Computed values

r2SCAN run on Sr4Se3 (space group R-3m) finished: elastic constant C33 = 64.32 GPa, elastic constant C44 = 16.24 GPa, ν (Hill average) = 0.262, longitudinal acoustic velocity (polycrystalline average) = 3.847 km/s, shear sound speed (polycrystalline) = 2.185 km/s, Debye characteristic temperature from elastic data = 221.4 K
PBEsol run on Pt3Ru (space group P4/nmm), 10 GPa finished: electronic DOS in a window of about ±0.2 eV centered on the Fermi energy = 1.229 states/eV per atom
HSE06+D3(BJ) run on C6H10N2O4 (space group Ibam), 3 GPa (remark: without LO-TO splitting) finished: highest phonon wavenumber at q = 0 (without LO–TO splitting) = 3294 cm-1
PBEsol run on CdCl2, sheet finished: EA = 3.90 eV
HSE06 run on Mo5Al (space group Cmmm) finished: formation energy per atom = -0.06 eV per atom
vdW-DF-C09 run on PdCoIr2Si2 (space group P3m1) finished: computed band gap = 0.00 eV
BEEF-vdW run on Ga2Fe2Se5 (space group P-3m1) (remark: not the ground state) finished: electronic DOS in a window of about ±0.2 eV centered on the Fermi energy = 0.921 states/eV per atom, near-EF spin polarization = -69.50 %, largest local magnetic moment (spin contribution) = 3.272 μ_B
r2SCAN run on AuNb8 (space group I4/mmm) finished: electronic DOS in a window of about ±0.2 eV centered on the Fermi energy = 0.857 states/eV per atom, isotropic shear modulus μ (Hill approximation) = 47.58 GPa, aggregate Young's modulus Y (VRH) = 131.3 GPa, elastic constant C11 = 246.2 GPa, elastic constant C12 = 164.4 GPa, elastic constant C13 = 138.9 GPa
HSE06 run on V3B2 (space group P4/mbm), (001) plane strained biaxially by +1.6% finished: electronic DOS in a window of about ±0.2 eV centered on the Fermi energy = 0.258 states/eV per atom
r2SCAN run on GaAgTe2 (space group P-4m2) finished: isotropic shear modulus μ (Hill approximation) = 16.98 GPa, aggregate Young's modulus Y (VRH) = 45.41 GPa, elastic constant C11 = 73.79 GPa, elastic constant C12 = 24.95 GPa, elastic constant C13 = 39.09 GPa, elastic constant C33 = 65.38 GPa
r2SCAN run on LuYSi2O7 (space group C2), keeping the YLuGe2O7 lattice finished: average nearest-neighbor distance = 1.769 Å, ⟨dNN⟩ (Si site, 4-fold coordination) = 1.655 Å
rev-vdW-DF2 run on cinnabar (HgS) (space group P3221), (11-20) plane strained biaxially by +0.75% finished: volume = 24.9 Å3/atom [lab value: unstrained HgS (P3221): volume = 23.55 Å³/atom (diffraction)]
PBEsol run on Sn2Cd4S3Se3 (space group Cm) finished: ρ = 6.351 g/cm3, average nearest-neighbor distance = 2.757 Å, lattice parameter along the a axis = 20.57 Å, lattice parameter b = 3.990 Å, c lattice constant = 6.887 Å, ∠(a, c) of the conventional cell = 109.3 degrees
PET-OMat-S (machine-learned potential) run on BaIn (space group P-1) finished: formation energy per atom = -0.42 eV per atom
HSE06 run on La2YbO4I (space group P4/mmm) finished: volume = 19.5 Å3/atom
r2SCAN run on CoTi6S2 (space group P-62m), applied [0001]–[1-100] shear of +3.6% finished: electronic DOS in a window of about ±0.2 eV centered on the Fermi energy = 0.607 states/eV per atom, ΔE vs. the undeformed cell = 5.786 meV/atom, shear stress τ = 3.570 GPa